DFT results

We ran r2SCAN meta-GGA on trigonal Li$_3$TlBi$_2$ (space group #164) and found that its volume is 22.6 Å^3/atom.

When orthorhombic Ta$_2$AuBe$_2$ (space group #65) is calculated with r2SCAN meta-GGA, the volume is 13.7 Å^3/atom.

When trigonal LiHf$_2$Rh$_3$ (space group #164) is calculated with DFT (PBEsol), the volume is 15.4 Å^3/atom.

When tetragonal TiCd (space group #129) is calculated with r2SCAN meta-GGA, the volume is 18.8 Å^3/atom. Experimentally, TiCd (P4/nmm) has a volume of 18.88 Å³/atom (diffraction).

We ran r2SCAN+rVV10 on LaF3 (space group R-3c) and found that its volume is 13.8 Å^3/atom. Experiment gives LaF3 (P-3c1) a volume of 13.69 Å³/atom (diffraction).

We ran HSE06 hybrid DFT on orthorhombic thallous arsenate (space group #44) and found that its volume is 20.8 Å^3/atom.

We ran r2SCAN+rVV10 on In2IBr (space group Amm2) and found that its volume is 33.7 Å^3/atom.

When cubic Ba$_2$PdThO$_6$ (space group #225) is calculated with HSE06 hybrid DFT, the volume is 15.2 Å^3/atom.

We ran HSE06 hybrid DFT on tetragonal lithium gallium oxide (space group #141) and found that its volume is 8.6 Å^3/atom. As measured, LiGaO2 (Pna21) has a volume of 10.75 Å³/atom (diffraction).

When Ca2MgP2 (space group Pnma) is calculated with r2SCAN+rVV10, the volume is 23.4 Å^3/atom.

We ran r2SCAN meta-GGA on ThPtCd (space group Pnma) and found that its volume is 23.1 Å^3/atom.

When RbAuSe (space group Cmcm) is calculated with r2SCAN+rVV10, the volume is 31.3 Å^3/atom. Measurements on it find a volume of 31.76 Å³/atom (diffraction).

When orthorhombic ordered Ta$_{0.5}$Nb$_{0.5}$TeI (space group #44) is calculated with r2SCAN+rVV10, the volume is 29.0 Å^3/atom.

When tetragonal Cs$_3$Ge$_2$I$_2$Cl$_5$ (space group #139) is calculated with r2SCAN+rVV10, the volume is 33.8 Å^3/atom.

When trirutile magnesium ditantalate is calculated with r2SCAN meta-GGA, the volume is 11.4 Å^3/atom. Experiment gives it a volume of 11.38 Å³/atom (diffraction).

We ran r2SCAN meta-GGA on intermetallic LiReIr4Zn2 (space group P-6m2, #187) (no spin) and found that its volume is 13.9 Å^3/atom.